formula, space group, system, theory, remark, result, observed
L12 titanium trialuminide, #221, +4.5% shear strain between [110] and [001], PET-MAD-S 1.6 (machine-learned potential), without LO-TO splitting, highest-frequency Γ mode without LO–TO splitting 380 1/cm, -
Ba2FeInO6, #225, -, GGA-PBEsol, not the ground state; doubtful: two programs disagree under PBEsol, maximum site-projected spin moment 2.260 μB, -
Sb2OSe2, #12, -, HLE16, -, computed VBM–CBM gap 1.35 eV, -
L12 TaCo3, Pm-3m, -, MACE-MPA-0 (machine-learned potential), -, atomic volume 12.2 A^3/atom, volume = 12.36 Å³/atom (diffraction)